Computed values

Crystal & Symmetry & System & Theory & Remark & Result & observed \\
\hline
CaCoAuAl9 & P-6m2 & neutral Al vacancy (2-fold site), 24-atom cell, from the pure elements & SevenNet-0 (machine-learned potential) & - & formation energy 0.80 eV & - \\
anatase titanium(IV) oxide(110) slab & No. 141 & 4.0 Å film & GGA-PBEsol & - & calculated smallest direct gap 1.899 eV & bulk TiO2 (anatase, I41/amd): smallest direct gap 3.5 eV \\
w-BN & P63mc & - & r²SCAN & - & volume 5.9 Å³/atom & BN (F-43m): volume 5.91 Å³/atom (diffraction) \\
Li$_7$O$_6$Ta & No. 146 & N atom occupying an O lattice site (N$_{O}$) (6-fold site), 16.7% N & GGA-PBEsol & - & lattice constant a 5.609 Å; lattice constant c 14.59 Å; mean distance from the doped site to its 6 nearest neighbours 2.066 Å; change in volume per atom 2.559 % & - \\
trigonal tellurium & - & - & HSEsol & - & calculated band gap 0.52 eV & band gap 0.33 eV (298 K) \\
CN$_2$Ti$_2$V & No. 156 & - & r²SCAN & doubtful: it includes the strain energy of another functional's geometry & formation energy -1.45 eV/atom & - \\
CdHg3I8 & Pmm2 & - & PBE+D3(BJ) & - & electron effective mass 0.20 m_e & - \\
CGe$_4$Si$_3$Sn$_2$(010) slab & No. 44 & 7.9 Å film & GGA-PBEsol & - & density of states within about 0.2 eV of the Fermi level 0.367 states/eV per atom & - \\